Simulation summary

Compound	Symmetry	System	Method	Remark	Result	lab value
In4N6SiZn	Cm, monoclinic	-	SevenNet-0 (machine-learned potential)	-	cell volume per atom 14 A^3/atom	-
GaSc4N5	I4/m	-	PET-OMat-S (machine-learned potential)	-	min. optical phonon freq. at Γ (imag. as negative) 61.28 cm-1	-
cubic perovskite CaO3Zr	-	-	TASK	doubtful	reciprocal of the direction-averaged inverse hole effective mass 1.451 m0	-
AsF4Na	R-3m, rhombohedral	-	r²SCAN+D3(BJ)	doubtful: it includes the strain energy of another functional's geometry	formation energy per atom -2.3 eV/atom	-
As2BeGe	P3m1, trigonal	-	PBEsol	-	a 3.803 Å; unit-cell edge length c 6.280 Å; ρ 4.887 g/cm³; average nearest-neighbor distance ⟨dNN⟩ 2.299 Å	-
AsBInP	Pmm2, orthorhombic	-	PW91	doubtful	mean density of states in a window of roughly ±0.2 eV centred on EF 0.073 states/eV per atom	-
Al2LaO6Y	P4/mmm, tetragonal	-	MACE-MPA-0+D3(BJ) (machine-learned potential)	-	cell volume per atom 10 A^3/atom	-
Co4NiSi10	I4/m, tetragonal	under biaxial strain of -0.75% in the (001) plane	PBEsol	-	mean density of states in a window of roughly ±0.4 eV centred on EF 0.279 states/eV per atom; energy relative to the unstrained structure 0.952 meV atom⁻¹; mean in-plane stress σ∥ (positive = tensile) -1.638 GPa	-
C2HfN3Zr4	R-3m, rhombohedral	-	PET-OMat-S (machine-learned potential)	without LO-TO splitting	top zone-centre optical mode 583 cm-1	-
In3Ga2AlP6	P3m1	+2.4% biaxial strain in the (0001) plane, other dimensions held	PBEsol	-	average nearest-neighbor distance ⟨dNN⟩ 2.443 Å; smallest first-neighbour distance of gallium 2.366 Å; d_max from Ga to its first coordination shell 2.474 Å	-
trigonal Se	P3_221, trigonal	under biaxial strain of +3.6% in the (11-20) plane	PBE+D3(BJ)	-	relative change in the (11-20) interplanar spacing -3.162 %	-
IrSi	P2_13, cubic	-	r2SCAN	-	cell volume per atom 13 A^3/atom	IrSi (Pnma): volume 13.99 Å³/atom (diffraction)